Computed values

According to r²SCAN+rVV10, zinc-blende aluminium phosphide (110) (9.7 Å thick film) has an electron affinity of 4.6 eV.
According to PW91, the point defect V(Ca)⁰ in ordered Sr₀.₅Ca₀.₅F₂ (P4/mmm) (48-atom supercell) has a calculated widest gap near the Fermi level of 7.209 eV and a calculated gap between filled and empty levels of 0.000 eV.
At the DFT-r2SCAN level, P substituting for C (next to 6 Ta) in Ta3TiC4 (Pm-3m) (1 in 16) (remark: doubtful) shows a substitution energy of 2.5 eV.
Experimentally, bulk TiO2 (phase not stated) has a band gap of 3.05 eV (above 800 K). According to DFT-PBE, a (010) slab of titania (TiO₂) (Pnma) (3.8 Å thick film) has a calculated band gap of 3.6 eV.
At the optB88-vdW level, ordered W₀.₅Mo₀.₅Si₂ (110) (P4/mmm) (6.8 Å thick film) shows a density of states within about 0.2 eV of the Fermi level of 0.616 states/eV per atom.
At the PBE+D3(BJ) level, the point defect Se(W)⁰ in WMoSSe₃ (P3m1) (relative to the pure elements, supercell of 24 atoms) shows a defect formation energy of 5.2 eV.
According to DFT-PBEsol, In5GaSb6 (Pm) has a shear modulus (Hill average) of 15.46 GPa and a Young's modulus (Hill average) of 41.49 GPa.
According to DFT (LDA), NiAs-type chromium monotelluride (112̄0) (4.0 Å thick film) (remark: doubtful: it includes the strain energy of another functional's geometry) has a surface energy of 0.5 J/m2.
According to DFT-PBE, low-cristobalite gallium orthophosphate (110) (9.7 Å thick film) has an ionization energy of 7.9 eV.
According to MACE-MPA-0+D3(BJ) (machine-learned potential), a neutral Pb vacancy (site 2 of 2) in Pb3ZrTi2O9 (Pmm2) (30-atom cell, from the pure elements) has a defect formation energy of 3.7 eV.
According to DFT-PBEsol, rutile chromium dioxide (100) (P4₂/mnm) (11.0 Å thick film) has a work function of 6.0 eV.
According to SevenNet-l3i5 (machine-learned potential), a neutral S vacancy (site 3 of 3) in WVS3Se (P3m1) (24-atom cell, from the pure elements) (remark: doubtful: it includes the strain energy of another functional's geometry) has a defect formation energy of 1.8 eV.
According to MACE-MPA-0 (machine-learned potential), PtInSn (010) (Pmmn) (9.1 Å thick film) has a surface energy of 0.7 J/m2.
At the DFT-PBE level, a (110) slab of triiron aluminide (Fe₃Al) (Fm3̄m) (8.1 Å thick film) shows a net moment of 1.7 μB/atom.
At the DFT-PBEsol level, Zn substituting for Ga (site 2 of 2) in In3Ga2AlP6 (Cm) (1 in 6) (remark: doubtful) shows a substitution energy of 0.8 eV.
At the DFT-HSE06 level, the point defect Liᵢ⁰ in Li₅TiP₃ (P1̄) (36-atom supercell) (remark: doubtful) shows a net spin moment of the cell of 0.000 μB and a largest spin moment on one atom of 0.000 μB.
At the PBE+D4 level, ordered In₀.₅Ga₀.₅Sb (Cm) shows a density of states within about 0.2 eV of the Fermi level of 0.386 states/eV per atom and a mean Fermi velocity of 9.247 10⁵ m/s.
At the DFT-PBE level, the (010) surface of Sc3In2N5 (Immm) (6.9 Å film) shows a mean distance to the nearest neighbour of 2.245 Å, a distance between the film's outermost nuclei of 4.674 Å and a shortest distance between two atoms of 2.190 Å.
As measured, Fe (α, Im-3m) has a work function of 4.5 eV (polycrystal, Richardson value with fitted prefactor, thermionic emission). According to DFT-PBE, ε-iron (0001) (9.6 Å thick film) (remark: doubtful) has a work function of 5.1 eV.
Experiment gives Sb2SeTe2 (R-3m) a volume of 30.32 Å³/atom (302 K, diffraction). According to PBE+D3(BJ), tetradymite-type Sb₂SeTe₂ (R3̄m) has a volume of 30 Å³/atom.
At the DFT-PBE level, ZrSnS₄ (110) (Imma) (10.2 Å thick film) shows a surface energy of 0.3 J/m2.
According to DFT (LDA), ZrPtGe₂ (100) (Pmn2₁) (4.1 Å thick film) has a work function of 4.6 eV.
According to DFT-PBEsol, the (110) surface of La3PTe2 (I4/mmm) (9.5 Å film) has a surface energy of 0.5 J/m2.
At the DFT-PBEsol level, CsCl-type SiRu (110) (Pm3̄m) (4.1 Å thick film) shows a density of states within about 0.2 eV of the Fermi level of 0.790 states/eV per atom.